formula; symmetry; case; method; remark; E_vac − EF [eV]; experiment
NbTaC2; P-3m1; (10-10) slab, 16.2-Å-thick slab; DFT-PBE; -; 4.7; -
SnTa2Se6; C2/m; 2D form, 1 monolayer; PBE+D3(BJ); -; 5.1; -
W3Ge2Si4; Fmm2; (010) surface, 13.8 Å film; DFT (LDA); -; 4.6; -
MnSe; -; (001) slab, approximately 8 Å thick, with Fe on the outermost Mn sites; DFT-PBEsol; -; 4.5; -
Ta; -; (111) film, about 10 Å thick, with Nb for the outermost Ta; DFT (LDA); -; 3.5; -
TaWS4; C2/m; sheet, 1 layer; DFT-PBE; -; 5.8; -
Ti4ZnAs4Se; I4/mmm; (001) slab, 5.1-Å-thick slab; DFT-PBEsol; -; 4.3; -
WN; P63mc; (10-10) slab, 7.5-Å-thick slab; DFT (LDA); -; 4.7; WN (phase not stated): work function = 5 eV (capacitor top electrode material)
MoSi3C4; P3m1; (11-20) slab, 7.8-Å-thick slab; DFT-PBE; -; 4.8; -
ZrVP; Pnma; (100) surface, 9.8 Å film; DFT-PBEsol; -; 4.7; -
Hg2As3I; C2/c; (001) surface, 16.6 Å film; DFT-HSE06; -; 4.4; -
AlFe; -; (110) slab, approximately 8 Å thick, with Ti on the outermost Al sites; DFT (LDA); -; 4.7; -
CuSn; -; (10-10) slab, approximately 11 Å thick, with Ti on the outermost Sn sites; r2SCAN+rVV10; -; 4.8; -
bcc Nb; -; (001) slab, 16.5-Å-thick slab; DFT-PBE; -; 3.6; work function = 4.02 eV (bcc, single crystal, (001) face)
1T-TaSe2; P-3m1; sheet, 2 layers; optB88-vdW; -; 4.8; TaSe2 (P63/mmc): work function = 5.5 eV (film, 4 layers, in-situ ultraviolet photoemission)
FeB-type HfSi; Pnma; (010) slab, 7.5-Å-thick slab; MS2; -; 3.6; -
WAs2; C2/m; (100) slab, 16.0-Å-thick slab; DFT-PBE; -; 4.6; -
AlSrSi; P-6m2; (11-20) slab, 10.6-Å-thick slab; DFT-r2SCAN; -; 3.7; -
MoWGe2Si2; Amm2; (010) slab, 9.3-Å-thick slab; DFT-PBE; -; 4.3; -
ZrSb; -; (001) film, about 8 Å thick, with As for the outermost Sb; DFT-PBE; -; 3.7; -
Bi2Sb2SeTe5; -; Cd_Sb center (next to 1 Se and 5 Te) in a sheet, site fraction 1/4; DFT-PBE; doubtful; 5.0; -
ZrHfSi4; Amm2; (010) slab, 7.4-Å-thick slab; DFT-PBE; -; 4.5; -
Ga2Au; Fm-3m; (111) slab, 3.5-Å-thick slab; DFT-r2SCAN; -; 4.3; -
L12 Ni3Fe; Pm-3m; (111) slab, 4.0-Å-thick slab; DFT-PBE; -; 4.7; -
Co3Ti; -; (111) slab, approximately 8 Å thick, with Rh on the outermost Co sites; DFT-PBEsol; -; 5.1; -
Al2TaTi; Pmmm; (110) slab, 4.6-Å-thick slab; DFT-PBEsol; -; 4.7; -
GaTi2; P63/mmc; (10-10) slab, 11.6-Å-thick slab; DFT-PBE; -; 3.9; -
TaHfO4; P4/mmm; (101) slab, 5.8-Å-thick slab; DFT-PBEsol; -; 3.1; -
AlCuRu2; Pmn21; (100) slab, 6.5-Å-thick slab; DFT-PBE; -; 4.9; -
Al3Cu4; C2/m; (100) slab, 8.4-Å-thick slab; DFT-PBEsol; -; 4.5; -
B2 ZnCu; -; (110) slab, 6.3-Å-thick slab; DFT-PBE; -; 4.6; -
Pd5PtSi3; Amm2; (010) slab, 5.6-Å-thick slab; DFT-PBEsol; -; 4.8; -